Computed values

MnCoGe (P63/mmc, hexagonal) by LDA => near-Fermi-level density of states (DOS, window half-width ≈ 0.2 eV) 0.730 states/eV per atom, near-E_F spin polarization -10.42 %, highest spin magnetic moment among all atomic sites 2.853 μ_B [experiment: ordered moment = 2.4 μB (hexagonal Ni2In-type, for Mn, NMR)]
TiSiC2 (R3m, rhombohedral), Al_Si defect, under -1% of biaxial strain in the (0001) plane (on the ordered crystal's own axes), 1 in 16 by PBEsol => energy of substitution 1.54 eV
willemite-II trisilicon tetranitride by PBE => calculated largest gap near E_F 4.106 eV, calculated energy gap between occupied and unoccupied states 4.106 eV [experiment: Si3N4 (amorphous): band gap = 5.0 eV (approximate value)]
ordered AlAs0.25Sb0.75 (010) (Cm, monoclinic), 6.4 Å film by PBEsol => calculated band gap 0.00 eV